| Crystal | Symmetry | System | Functional | Remark | Result | experimental value |
|---|---|---|---|---|---|---|
| AgTaO3 | R-3c | - | PBEsol | - | cell volume per atom 12.0 Å3/atom | AgTaO3 (R3c): volume 12.10 Å³/atom (diffraction) |
| Sb2S3 | Pnma | sheet, 2 layers | PBE+D3(BJ) | - | cleavage energy 0.57 J/m^2 | - |
| rhombohedral PtCdAl4 | R-3m | (11-20)-oriented surface, slab thickness = 8.5 Å | PET-OMat-S (machine-learned potential) | - | surface energy γ 0.96 J/m^2 | - |
| WTaSe3Te | P3m1 | neutral Te interstitial, 24-atom cell | r²SCAN+rVV10 | - | DOS near E_F (about ±0.4 eV) 0.265 states/eV per atom | - |
| rhombohedral magnesium silicon nitride | R3m | (11-20)-oriented surface, slab thickness = 4.6 Å | SevenNet-0 (machine-learned potential) | - | surface energy γ 1.21 J/m^2 | - |
| orthorhombic lanthanum dicarbide | Fmmm | - | r²SCAN | - | cell volume per atom 17.1 Å3/atom | LaC2 (I4/mmm): volume 16.95 Å³/atom (diffraction) |
| triclinic InGa5As2Sb4 | P1 | neutral As antisite on the Sb site (site 1 of 4), vs. pure elements, 24 atoms/cell | PET-MAD-S 1.6 (machine-learned potential) | - | formation energy E_f -0.29 eV | - |
| tetragonal TiNiSi | P4/nmm | vanadium dopant on a Ti site, dopant: V, 25% | TPSS | - | DOS near E_F (about ±0.4 eV) 0.711 states/eV per atom | - |
| rutile germania | - | (001)-oriented surface, slab thickness = 5.8 Å | PBE | - | surface energy γ 1.02 J/m^2 | - |
| zinc-blende aluminum nitride | - | (110)-oriented surface, slab thickness = 15.5 Å | RPBE | - | E_vac − E_VBM 5.45 eV | AlN (P63mc): ionisation energy 9.5 eV (air-exposed epitaxial film, unchanged after sputter and anneal, synchrotron ARUPS) |
| orthorhombic In2GaSb2Bi | Imm2 | - | PBEsol | - | K_0 44 GPa | - |
| monoclinic ordered Sn0.5Si0.5O2 | C2 | (100)-oriented surface, slab thickness = 5.0 Å | PBE+D3 | doubtful: it includes the strain energy of another functional's geometry | surface energy γ 1.26 J/m^2 | - |